According to PBE, oldhamite (CaS) (biaxial ε∥ = -1.2%, (111) plane) has a volume of 22.9 A^3/atom. When unstrained CaS (Fm-3m) is measured, the volume is 23.03 Å³/atom (diffraction). According to LDA, MoVN2 [P4/mmm] has a volume of 9.1 A^3/atom. According to PBEsol, Rh2CaO4 [Fd-3m] (shear strain of +4.5% between the [001] and [110] directions) has a calculated band gap of 1.04 eV. According to PET-OMat-S (machine-learned potential), BAlP2 [R3m] has a formation energy of -0.23 eV per atom. According to vdW-DF-cx, ScGe2SbTe5 [P3m1] (biaxial ε∥ = +3%, (0001) plane) has a calculated band gap of 0.32 eV. At the HSE06@PBE level, GeSi3C4 [Cm] shows a calculated minimum direct energy gap of 3.779 eV. At the LDA level, Ti2CaSrO6 [P4mm] (+3.6% (001) biaxial strain, out-of-plane dimension fixed) shows an electron effective mass m* of 0.65 m_0. At the PBE level, Zn2Cu3O5 [R-3m] shows a net magnetic moment μ of 0.01 μ_B/atom. At the PBEsol level, a 2D sheet of TiHfSe4 (remark: doubtful) shows a DOS within ~0.2 eV of EF of 0.180 states/eV per atom. At the PET-OMat-S (machine-learned potential) level, ZnCd2STe2 [P3m1] shows a volume of 30.8 A^3/atom. At the PBEsol level, InSc3N4 [C2/m] (ordered C2/m structure with 42% unlike-atom pairs) shows a unit-cell edge length a of 10.55 Å, a unit cell dimension b of 3.202 Å, a unit cell dimension c of 5.525 Å, a theoretical density of 5.518 g/cm3 and a mean distance to the closest neighbouring atom of 2.217 Å. At the HSE06 level, Ba2AsVO6 [Pm] (on the lattice of Ba2SbVO6) (remark: doubtful: the k-mesh, or the interpolation on it, may be too coarse) shows a net magnetic moment μ of 0.08 μ_B/atom.